Simulation summary

Crystal & Space group & System & Theory & Remark & Result & experiment \\
\hline
IrSn2 & - & (311) film, about 8 Å thick, with Ge for the outermost Sn & hybrid DFT (HSE06) & - & vacuum work function 4.69 eV & - \\
magnesium hafnium nitride MgHfN$_2$ & Fdd2 & - & DFT (r2SCAN) & - & volume 14.0 Å3/atom & - \\
Ba2C2Br & C2/c & - & DFT (r2SCAN) & - & heat of formation -0.98 eV per atom & - \\
ScSbO$_4$ & C2/c & selenium substitutional on oxygen (Se$_{O}$) (next to 2 Sb and 1 Sc), sublattice concentration 1/16 & MACE-MPA-0 (machine-learned potential) & - & energy of substitution 4.67 eV & - \\
Y$_3$Rh$_2$PdIn$_3$ intermetallic & P$\bar{6}$2m & (10$\bar{1}$0) slab, 12.9 Å thick & rev-vdW-DF2 & - & average DOS within approximately ±0.2 eV of the Fermi level 0.731 states/eV per atom & - \\
nickel hafnium germanide Ni$_2$HfGe$_2$ & I4/mmm & (100) slab, 7.6 Å thick & DFT (PBEsol) & - & vacuum work function 4.65 eV & - \\
beryllium cadmium zinc telluride BeCdZnTe$_3$ & P3m1 & neutral tellurium antisite on the cadmium site (Te$_{Cd}$), 24-atom supercell, referenced to the pure elements & DFT (PBEsol) & - & defect formation enthalpy ΔH$_f$ 2.22 eV & - \\
Mn2Ga3 & P4/m & Pb substituting for Ga (next to 8 Ga and 4 Mn), 1 in 18 & hybrid DFT (HSE06) & doubtful: it includes the strain energy of another functional's geometry & energy of substitution 0.61 eV & - \\
Mn$_2$Hg$_5$ intermetallic & P4/mbm & (100) slab, 14.6 Å thick & DFT (r2SCAN) & - & magnetic moment per atom 1.20 μB per atom & - \\
MgCu2SiS4 & Pmn21 & Br substituting for S (site 2 of 3), 1 in 16 & DFT (PBEsol) & doubtful & theoretical largest spacing between adjacent energy levels near the Fermi level 0.796 eV & undoped MgCu2SiS4 (Pmn21): band gap 3.2 eV (powder, UV/Vis/NIR diffuse reflectance) \\
MgYNi2Si2 & P-3m1 & (10-10) surface, 17.4 Å film & r2SCAN+rVV10 & - & vacuum work function 4.78 eV & - \\
Ti$_2$NiAu intermetallic & P4mm & (110) slab, 11.1 Å thick & BEEF-vdW & doubtful: it includes the strain energy of another functional's geometry & surface energy 1.61 J/m² & - \\